DFT results

At the TM level, intermetallic Co2FeGa (P4/mmm) (using the Co2FeAl cell parameters) shows a magnetic moment of 1.24 μB/atom. As measured, unstrained Co2FeGa (Fm-3m) has a saturation moment per atom of 1.26 μB. At the PBEsol level, intermetallic FeCd2 (Cmcm) shows a magnetic moment of 0.82 μB/atom. According to r2SCANh, Ca5VO6 (C2/m) (remark: not the ground state) has a magnetic moment of 0.25 μB/atom. According to r2SCAN, CrGe (chromium germanide) (P213) has a magnetic moment of 0.97 μB/atom. According to PBEsol, MnTe (manganese telluride) (Cmc21) has a magnetic moment of 0.00 μB/atom. According to HSE06, intermetallic TaMnIrRh (Pmmm) (remark: doubtful: it relaxed to a cell whose proportions differ from the given one's by over 8%) has a magnetic moment of 0.99 μB/atom. At the r2SCAN level, intermetallic Ca4Fe (Pm-3m) shows a magnetic moment of 0.49 μB/atom. At the HISS level, Heusler Co2FeGe (+1.6% axial strain in the [111] direction) shows a magnetic moment of 1.50 μB/atom. Experiment gives unstrained Co2FeGe (Heusler, Fm-3m) a saturation moment per atom of 1.48 μB. According to HSE06, intermetallic NiAu (R-3m) has a magnetic moment of 0.56 μB/atom. According to PBEsol, intermetallic LuNiGa (P-6m2) (using the LaNiGa cell parameters) has a magnetic moment of 0.00 μB/atom. According to HSE06, L10 MnNi (P4/mmm) has a magnetic moment of 2.50 μB/atom. According to r2SCAN+rVV10, Cu2Sb-type AlGeMn has a magnetic moment of 0.78 μB/atom. Experiment gives AlGeMn (P4/nmm) a saturation moment per atom of 0.567 μB (Cu2Sb type). According to PBEsol+SOC, intermetallic TaVPd10 (C2/m) has a magnetic moment of 0.10 μB/atom. According to HSE06, LiTiTe2 (P-3m1) has a magnetic moment of 0.25 μB/atom. At the HSE06 level, Mg5VO6 (magnesium vanadium oxide) (C2/m) shows a magnetic moment of 0.25 μB/atom. At the HSE06 level, PdNiF6 (R-3) (+2.25% shear strain between [0001] and [11-20]) shows a magnetic moment of 0.25 μB/atom. Experimentally, unstrained PdNiF6 (LiSbF6 type, R-3) has a saturation moment per atom of 0.177 μB (4.2 K, magnetization vs 1/H).